Computed values

indium gallium aluminum nitride InGaAl2N4 (C2/m, No. 12), at a pressure of 4 GPa by DFT-HSE06 => a-axis length 9.929 Å, unit-cell parameter b 2.976 Å, c-axis lattice parameter 5.188 Å, calculated density 6.478 g/cm³, average nearest-neighbour interatomic distance 2.042 Å, smallest first-neighbour distance of nitrogen 1.999 Å
HgB2C8N8 (P-3m1), +1.5% biaxial strain in the (0001) plane by HSE06+D3 => a-axis length 7.949 Å, c-axis lattice parameter 5.903 Å, calculated density 2.212 g/cm³, average nearest-neighbour interatomic distance 1.260 Å, smallest first-neighbour distance of nitrogen 1.150 Å, maximum first-shell N–neighbour separation r_max 1.153 Å [experiment: unstrained HgB2C8N8 (P-3m1): a = 7.817, c = 6.017 Å]
SnPtS3Se (Cm, No. 8), uniaxial strain ε = +3% along [001] by r2SCAN+D3(BJ) => a-axis length 13.00 Å, unit-cell parameter b 3.617 Å, c-axis lattice parameter 6.475 Å, calculated density 6.062 g/cm³, average nearest-neighbour interatomic distance 2.456 Å, smallest first-neighbour distance of tin 2.562 Å
chromium iron scandium nitride CrFe2ScN (P4/mmm, No. 123) by DFT-PBEsol => a-axis length 3.790 Å, c-axis lattice parameter 3.836 Å, calculated density 6.712 g/cm³, average nearest-neighbour interatomic distance 2.056 Å
HfZrS3Te (P3m1, No. 156), -0.75% (0001) biaxial strain by r2SCAN+D3(BJ) => a-axis length 3.698 Å, c-axis lattice parameter 12.27 Å, calculated density 5.640 g/cm³, average nearest-neighbour interatomic distance 2.602 Å, smallest first-neighbour distance of sulfur 2.515 Å, maximum first-shell S–neighbour separation r_max 2.573 Å
Rb3AuBr2 (Immm) by DFT-r2SCAN => a-axis length 4.896 Å, unit-cell parameter b 6.939 Å, c-axis lattice parameter 14.76 Å, calculated density 4.060 g/cm³, average nearest-neighbour interatomic distance 3.458 Å, mean interatomic distance between rubidium and its 6 nearest neighbouring atoms 3.470 Å
TiSi3C4 (Pmm2, No. 25) by DFT-r2SCAN => a-axis length 3.126 Å, unit-cell parameter b 6.321 Å, c-axis lattice parameter 4.460 Å, calculated density 3.395 g/cm³, average nearest-neighbour interatomic distance 1.904 Å, smallest first-neighbour distance of titanium 2.007 Å
MgCd2Hg3Te6 (P3m1) by DFT-r2SCAN => a-axis length 4.638 Å, c-axis lattice parameter 22.62 Å, calculated density 6.370 g/cm³, average nearest-neighbour interatomic distance 2.831 Å
In3SbSe2 (Immm, No. 71), at a pressure of 0.5 GPa by DFT-r2SCAN => a-axis length 4.174 Å, unit-cell parameter b 5.921 Å, c-axis lattice parameter 12.59 Å, calculated density 6.661 g/cm³, average nearest-neighbour interatomic distance 2.892 Å
Al3P2As (P-4m2, No. 115), at a pressure of 3 GPa by DFT-r2SCAN => a-axis length 3.877 Å, c-axis lattice parameter 16.42 Å, calculated density 2.931 g/cm³, average nearest-neighbour interatomic distance 2.368 Å, smallest first-neighbour distance of aluminum 2.354 Å, maximum first-shell Al–neighbour separation r_max 2.411 Å
HfNi4Au (F-43m) by DFT-r2SCAN => a-axis length 6.749 Å, calculated density 13.18 g/cm³, average nearest-neighbour interatomic distance 2.518 Å
sodium thallium bromide NaTl3Br4 (Cmmm, No. 65), uniaxial strain ε = +2% along [010] by DFT-r2SCAN => a-axis length 9.293 Å, unit-cell parameter b 13.31 Å, c-axis lattice parameter 4.564 Å, calculated density 5.623 g/cm³, average nearest-neighbour interatomic distance 3.199 Å, smallest first-neighbour distance of sodium 3.118 Å
GaAl2N3 (I4/mmm), at 10 GPa by DFT-r2SCAN => a-axis length 2.867 Å, c-axis lattice parameter 12.18 Å, calculated density 5.498 g/cm³, average nearest-neighbour interatomic distance 1.998 Å, smallest first-neighbour distance of nitrogen 1.984 Å, maximum first-shell N–neighbour separation r_max 2.064 Å
intermetallic MoPt3Cu2 (P4/mmm, No. 123) by DFT-r2SCAN => a-axis length 2.765 Å, c-axis lattice parameter 11.00 Å, calculated density 15.97 g/cm³, average nearest-neighbour interatomic distance 2.660 Å
magnesium cadmium zinc sulfide MgCdZn3S5 (R3m, No. 160) by DFT-PBEsol => a-axis length 3.883 Å, c-axis lattice parameter 48.05 Å, calculated density 3.916 g/cm³, average nearest-neighbour interatomic distance 2.350 Å, smallest first-neighbour distance of sulfur 2.309 Å, maximum first-shell S–neighbour separation r_max 2.508 Å
intermetallic ScZnSn (Cmcm, No. 63) by DFT-PBEsol => a-axis length 4.549 Å, unit-cell parameter b 7.875 Å, c-axis lattice parameter 6.456 Å, calculated density 6.579 g/cm³, average nearest-neighbour interatomic distance 2.777 Å, mean interatomic distance between zinc and its 3 nearest neighbouring atoms 2.626 Å